Task: estimate the LDA result for ordered Sn0.25Ge0.5Si0.25O2 (space group C2/m).
Answer: formation energy per atom -2.25 eV per atom

In experiments on unstrained ZrO2 (monoclinic, P21/c), the smallest direct gap is 5.3 eV (electron energy loss spectroscopy).
Task: estimate the TASK result for polar orthorhombic ZrO2 (+2.4% shear, axes [001] and [010]).
Answer: theoretical minimum vertical band gap 5.160 eV

Q: What does GGA-PBEsol give for LiMgPdSn-type GaCoFeCr (remark: doubtful)?
A: The formation energy per atom is -0.07 eV per atom.

Q: What does MS0 give for ZrNbSn (space group I4/mmm) (+3% biaxial strain in the (110) plane)?
A: The mean density of states in a window of roughly ±0.2 eV centred on E_F is 0.569 states/eV per atom, the E(ε) − E(0) is 34.49 meV/atom and the average in-plane normal stress (+ tensile, − compressive) is 8.524 GPa.

Q: What does MS-B86bl give for AlPt2Lu2 (space group C2/m)?
A: The mean density of states in a window of roughly ±0.4 eV centred on E_F is 0.615 states/eV per atom.

Task: estimate the r²SCAN result for TaSiC2 (space group P63mc).
Answer: stiffness matrix element C33 355.5 GPa, stiffness matrix element C44 81.76 GPa, polycrystalline Poisson's ratio ν (Hill average) 0.271, v_L (polycrystal) 6.774 km/s, transverse elastic wave velocity in the polycrystal 3.799 km/s and Debye temperature Θ_D from the average sound velocity 545.1 K

Q: What does CHGNet 0.3.0 (machine-learned potential) give for MgCdS2 (space group R3m) (+1.5% biaxial strain in the (0001) plane, other dimensions held)?
A: The E(ε) − E(0) is 3.332 meV/atom and the average in-plane normal stress (+ tensile, − compressive) is 1.402 GPa.

Q: What does HSE give for Pb6S5 (space group C2/m) ((001) in-plane biaxial strain of +1%)?
A: The E(ε) − E(0) is 0.851 meV/atom and the average in-plane normal stress (+ tensile, − compressive) is 0.488 GPa.

Task: estimate the PET-OMat-S+D3(BJ) (machine-learned potential) result for ordered Mg0.5Cd0.5S0.5Te0.5 (space group P3m1) (+1% strain along the [0001] axis, no transverse cell relaxation) (remark: without LO-TO splitting).
Answer: top zone-centre optical mode 346 1/cm

Task: estimate the PET-MAD-S 1.6 (machine-learned potential) result for Sn3Ga3Au2CuZr3 (space group P-1).
Answer: lowest zone-center optical phonon frequency (negative if imaginary) 32.77 1/cm

Task: estimate the r²SCAN+rVV10 result for AlIn5As3P3 (space group P3m1).
Answer: cell volume per atom 25.9 Å³ per atom

Task: estimate the HSE result for Ga2NP (space group R3m) ((0001) in-plane biaxial strain of -3%).
Answer: cell volume per atom 14.9 Å³ per atom